Calculated properties

- Y2AuCu4Ga3 in P-4m2, tetragonal, neutral Ga vacancy (5-fold site), 30-atom cell: WC electronic DOS in a window of about ±0.4 eV centered on the Fermi energy 0.539 states/eV per atom
- Sb2AsTeSe in C2/m, monoclinic: MACE-MPA-0 (machine-learned potential) (remark: doubtful: it includes the strain energy of another functional's geometry) ΔE_mix vs. C2/m Sb2AsTe2 and C2/m Sb2AsSe2 4.325 meV atom⁻¹
- ZrPd14In in P4/mmm, neutral Pd vacancy (site 1 of 5), 32-atom cell: PBEsol electronic DOS in a window of about ±0.4 eV centered on the Fermi energy 1.061 states/eV per atom
- rhombohedral BaTiO3 in R3m, Mg substituting for Ba, 1 in 9: HSE06 substitution energy 2.5 eV
- Ni3V2O8 (nickel orthovanadate) in Cmce, orthorhombic, Cu dopant on a Ni site (site 2 of 2), 1 in 6: HSE06 (remark: doubtful) calculated largest spacing between adjacent energy levels near the Fermi level 2.904 eV [experimental value: undoped Ni3V2O8 (Kagome staircase, commensurate antiferromagnetic state, Cmce): band gap 2.35 eV (single crystal, 1.6 K, optical absorption)]
- NbV5 in P-3m1, trigonal, (10-10) face, 11.1 Å film: r2SCAN mean nearest-neighbour distance 2.465 angstrom, z_max − z_min of the slab's atomic positions 9.630 angstrom, separation of the closest pair of atoms 2.247 angstrom
- Nb2WMo8 in C2/m, (001) surface, 6.8 Å film: r2SCAN surface energy γ 3.3 J/m^2
- YPtAg2 in I4/mmm, Cu substituting for Ag, 1 in 18: HSE06 electronic DOS in a window of about ±0.4 eV centered on the Fermi energy 0.252 states/eV per atom
- BeAg2SiTeSe3 in P1, triclinic: HSE06 V/N 24 Å³/atom
- Ta5Si3 (pentatantalum trisilicide) in Fmmm, orthorhombic, Co dopant on a Si site (site 1 of 3), 1 in 12: PBEsol (remark: doubtful) substitution energy 1.6 eV
- Al (aluminum) in I4/mmm, tetragonal, (110) face, 4.0 Å film: PBEsol surface energy γ 1.2 J/m^2 [experimental value: Al (fcc, Fm-3m): mean surface energy 1.14 J/m²]
- Sc2Hf3ZrZn6 in I4mm: PET-MAD-S 1.6 (machine-learned potential) bulk elastic modulus 96 GPa
- Ag6Al in R-3, rhombohedral, (0001) face, 7.0 Å film: LDA (remark: doubtful: it includes the strain energy of another functional's geometry) surface energy γ 1.3 J/m^2
- clinopyroxene CaZnGe2O6 in C2/c: HSE06 separation of the closest pair of atoms 1.713 angstrom
- BaCaCuAl in R3m, rhombohedral: r2SCAN electronic DOS in a window of about ±0.4 eV centered on the Fermi energy 0.866 states/eV per atom
- PtNiF2 in R-3m, rhombohedral: PBEsol enthalpy of formation -0.7 eV/atom